K₂SnF₄ (Cc, #9) by r2SCAN meta-GGA -> mean atomic volume 18.3 Å^3/atom
La₄FeIr₅ (Pmna, #53) by r2SCAN meta-GGA -> mean atomic volume 21.8 Å^3/atom
NiPt4Sb4 (P63/mmc) by r2SCAN meta-GGA -> mean atomic volume 19.3 Å^3/atom
Li₂BiSbSe₄ (R3̄m, #166) by r2SCAN+rVV10 -> mean atomic volume 23.3 Å^3/atom
YPd2Al3 (P6/mmm) by r2SCAN meta-GGA -> mean atomic volume 17.4 Å^3/atom
Laves phase Mg₂Ir₃Si by r2SCAN meta-GGA -> mean atomic volume 15.3 Å^3/atom
Sr₁₆YHf₇O₃₂ (Pm, #6) by PBE0 -> mean atomic volume 15.4 Å^3/atom
Th₂Ir₂Pt₄Ga (C2/m, #12) by r2SCAN meta-GGA -> mean atomic volume 18.6 Å^3/atom
NiAg₄O (R3m, #160) by r2SCAN meta-GGA -> mean atomic volume 15.1 Å^3/atom
BaLuHO₂ (P1, #1) by r2SCAN meta-GGA -> mean atomic volume 15.8 Å^3/atom
BaY₅O₈ (Pmn2₁, #31) by r2SCAN meta-GGA -> mean atomic volume 14.5 Å^3/atom
Li2TiAs2 (P-3m1) by r2SCAN+rVV10 -> mean atomic volume 16.9 Å^3/atom
Pt3Ru2IrO12 (Cmmm) by r2SCAN meta-GGA -> mean atomic volume 10.7 Å^3/atom
Sc3Ni6Si2 (Im-3m) by DFT (PBEsol) -> mean atomic volume 13.4 Å^3/atom
CsTb₇Ni₄Cu₁₂Si₁₄Sb₂ (P4/mmm, #123) by r2SCAN meta-GGA -> mean atomic volume 16.8 Å^3/atom
SrHg4O5 (I4/m) by r2SCAN meta-GGA -> mean atomic volume 15.0 Å^3/atom
V₂C (P3̄m1, #164) by DFT (PBEsol) -> mean atomic volume 10.6 Å^3/atom; vs expt.: V2C (Pbcn): volume 10.99 Å³/atom (diffraction)
Zn₈SbO₉F₃ (Imm2, #44) by HSE06 hybrid DFT -> mean atomic volume 11.4 Å^3/atom
W₃Ru₃C (Fd3̄m, #227) by r2SCAN meta-GGA -> mean atomic volume 13.4 Å^3/atom
Li₃VS₄ (I4̄2m, #121) by r2SCAN meta-GGA -> mean atomic volume 20.6 Å^3/atom
Y2BiGaO7 (P-1) by r2SCAN meta-GGA -> mean atomic volume 13.1 Å^3/atom
HgCd₃In₈Se₁₆ (P4̄, #81) by r2SCAN+rVV10 -> mean atomic volume 28.6 Å^3/atom
Bi₄Se₅S (C2/m, #12) by r2SCAN+rVV10 -> mean atomic volume 29.6 Å^3/atom
Ti₃B₄ (Immm, #71) by r2SCAN meta-GGA -> mean atomic volume 9.7 Å^3/atom
TaSi₂ (I4/mmm, #139) by r2SCAN meta-GGA -> mean atomic volume 14.5 Å^3/atom; vs expt.: TaSi2 (P6422): volume 14.47 Å³/atom (diffraction)
PbSn₇Te₈ (R3m, #160) by r2SCAN+rVV10 -> mean atomic volume 32.3 Å^3/atom
Hf₂S (P6₃/mmc, #194) by r2SCAN meta-GGA -> mean atomic volume 19.4 Å^3/atom
AgW₂S₄I (P2/c, #13) by r2SCAN+rVV10 -> mean atomic volume 22.1 Å^3/atom
K2NaSrCaY3Mn4O16 (P21/m) by r2SCAN meta-GGA -> mean atomic volume 12.2 Å^3/atom
V4AuC3 (P63/mmc) by r2SCAN meta-GGA -> mean atomic volume 10.6 Å^3/atom
Sn₃MoTe₃O₂F₁₆ (C2, #5) by r2SCAN+rVV10 -> mean atomic volume 15.8 Å^3/atom
NaNi₂Te₃ (P6₃/mmc, #194) by r2SCAN meta-GGA -> mean atomic volume 22.5 Å^3/atom